r2SCAN+D4 run on MgZnCl4 [C2/m], -1.6% biaxial strain in the (100) plane (remark: doubtful: it includes the strain energy of another functional's geometry) finished: energy relative to the unstrained cell = 3.122 meV/atom
PBE run on trigonal AuGaSe2 [P3m1, trigonal], at 2 GPa (remark: doubtful) finished: mean Fermi velocity = 2.967 10⁵ m/s
PBE run on Pb2GeS3 [P-3m1] (remark: doubtful: the gap is so narrow that the bands may be inverted) finished: mean electron mass = 0.12 electron masses
PBEsol run on wurtzite AlAs finished: energy relative to the zinc blende structure = 4.78 meV/atom
MACE-MPA-0 (machine-learned potential) run on rock-salt KCl [Fm-3m], at 4 GPa (remark: without LO-TO splitting) finished: top optical phonon = 180 cm⁻¹ [expt.: KCl (Fm-3m) at ambient pressure: highest zone-centre phonon = 145.4 cm⁻¹]
revPBE run on orthorhombic TaTiO4 [Cmmm, orthorhombic] finished: net moment = 0.13 μB per atom
LDA run on wurtzite BP [P6_3mc, hexagonal], at 7.5 GPa finished: lattice constant a = 3.118 Å, lattice constant c = 5.177 Å, density = 3.183 g/cm³, mean distance to the nearest neighbour = 1.915 Å, shortest distance from P to its first shell of neighbours = 1.915 Å, longest distance from P to its first shell of neighbours = 1.935 Å [expt.: BP (zincblende, F-43m) at ambient pressure: density = 2.9693 g/cm³]
HSE06@PBE run on rhombohedral Al2InGaO6 [R3, rhombohedral] finished: calculated band gap = 4.90 eV
r2SCAN run on B2NAs [Pm] finished: lattice constant a = 5.778 Å, lattice constant b = 2.870 Å, lattice constant c = 7.435 Å, density = 4.500 g/cm³, mean distance to the nearest neighbour = 1.686 Å, β of the conventional cell = 96.94 °
PBE run on trigonal Hg4S3Se [P3m1, trigonal] finished: shear modulus (Hill average) = 14.71 GPa, Young's modulus (Hill average) = 40.01 GPa, elastic constant C11 = 68.42 GPa, elastic constant C12 = 40.78 GPa, elastic constant C13 = 32.35 GPa, elastic constant C33 = 79.59 GPa
optB88-vdW run on trigonal Hf2S2TeSe [P3m1, trigonal] finished: energy of formation = -1.51 eV per atom
MS2 run on rhombohedral Pb4S3Se [R-3m, rhombohedral], at 6 GPa finished: calculated band gap = 0.18 eV
PBE run on orthorhombic Ca3Mn2O7 [Cmcm, orthorhombic], -1.2% uniaxial strain along [001] finished: net moment = 0.50 μB per atom
optB86b-vdW run on tetragonal Ba2CoZnS4 [P4/mmm, tetragonal] finished: density of states within about 0.2 eV of the Fermi level = 0.462 states/eV per atom, spin polarisation near the Fermi level = -66.54 %
PET-OMat-S (machine-learned potential) run on MnP-type PtSi, +2% uniaxial strain along [001] finished: energy relative to the unstrained cell = 3.624 meV/atom, uniaxial stress, positive in tension = 3.782 GPa
WC run on HfZr2CN2 [P-3m1], on the lattice of HfNb2CN2 finished: density of states within about 0.2 eV of the Fermi level = 0.269 states/eV per atom
PBEsol run on TlSe-type TlInS2 [I4/mcm, tetragonal], +3% shear strain between [001] and [100] (remark: without LO-TO splitting) finished: top optical phonon = 330 cm⁻¹
PBE run on NiCu [Cmmm] (remark: doubtful) finished: density of states within about 0.2 eV of the Fermi level = 0.845 states/eV per atom
PBE run on hexagonal FePtAs [P-62m, hexagonal], -1.2% biaxial strain in the (0001) plane finished: volume = 14.9 Å³ per atom
PBEsol run on Bi2VAsO8 [I-4] finished: mean electron mass = 2.30 electron masses
GFN1-xTB (tight binding) run on Al2PAs [Ima2] finished: shear modulus (Hill average) = 33.42 GPa, Young's modulus (Hill average) = 86.36 GPa, highest zone-centre vibration of the computed cell = 388.8 cm⁻¹, energy relative to the R3m order = -1.144 meV/atom
GFN1-xTB (tight binding) run on cubic Al4As3P [P-43m, cubic] finished: volume = 21.5 Å³ per atom
PBE run on Cu2Se [Pn-3m] (remark: doubtful) finished: longitudinal speed of sound in a polycrystal = 3.296 km/s, transverse speed of sound in a polycrystal = 0.568 km/s, elastic Debye temperature = 67.15 K [expt.: Cu2Se (α, Fm-3m): Debye temperature = 235 K]
RPBE run on cubic BaZrO3, -1.5% biaxial strain in the (001) plane (remark: doubtful) finished: hole mass (harmonic mean over directions) = 1.311 m_e